Simulation summary

W5Ag [Cmmm] (+1% biaxial strain in the (001) plane) was studied in BEEF-vdW, where its DOS near E_F (about ±0.2 eV) equals 0.920 states/eV per atom, its E_strained − E_unstrained equals 4.375 meV per atom and its avg. in-plane stress (+ = tension) equals 4.061 GPa.
Within Stillinger-Weber (force field), ordered Cd0.8Hg0.2Se [R3m] (8 GPa) (remark: without LO-TO splitting) is found to have a highest phonon wavenumber at q = 0 (without LO–TO splitting) of 287 cm-1.
CsScS2 [P-3m1] was studied in PET-OMat-S+D3(BJ) (machine-learned potential), where its lowest zone-center optical phonon frequency (negative if imaginary) equals 57.62 cm-1, its lattice thermal conductivity at 300 K, averaged over x, y and z equals 4.299 W/mK, its lattice thermal conductivity perpendicular to the c axis at 300 K equals 4.909 W/mK, its lattice thermal conductivity in the c direction at 300 K equals 3.078 W/mK and its κ_l,avg (300 K, no isotope scattering) equals 4.307 W/mK.
HfGeN2O [I4mm] was studied in GGA-PBEsol, where its mean atomic volume equals 15.2 Å³/atom.
Ag2B2Se3S [P1] was studied in GGA-PBEsol, where its orientationally averaged electronic relative permittivity ε_r,∞ equals 7.673 and its isotropically averaged refractive index n(λ → ∞) equals 2.770.
MgCd5S2Te4 [P3m1] (6 GPa) was studied in SevenNet-l3i5+D3(BJ) (machine-learned potential), where its mean atomic volume equals 27.9 Å³/atom.
Within GGA-PBEsol, TaNbIr4Al6 [I4/mmm] is found to have a formation energy from the elements of -0.71 eV per atom.
Within AM05, Ru2AgCu3 [Amm2] (6 GPa) is found to have a DOS near E_F (about ±0.2 eV) of 1.190 states/eV per atom.
Within HSE06 hybrid DFT, RbNaIn2Si2 [P4mm] (remark: doubtful: it includes the strain energy of another functional's geometry) is found to have a formation energy from the elements of 0.06 eV per atom.
Experimentally, NbSi2 (P6222) has a volume of 14.60 Å³/atom (diffraction). Within HSE06 hybrid DFT, NbSi2 [Cmcm] is found to have a mean atomic volume of 14.8 Å³/atom.
Within r2SCAN meta-GGA, Ba3SrNb2O9 [P-3m1] is found to have a lattice constant a of 5.958 angstrom, a unit-cell edge length c of 7.644 angstrom, a theoretical density of 5.860 g cm⁻³, a mean nearest-neighbour distance of 2.173 angstrom and an avg. distance from Ba to its 9 NNs of 2.938 angstrom.
Within GGA-PBEsol, CaNi2As2 [I4/mmm] is found to have a ρ(300 K) of 22.4 micro-ohm cm.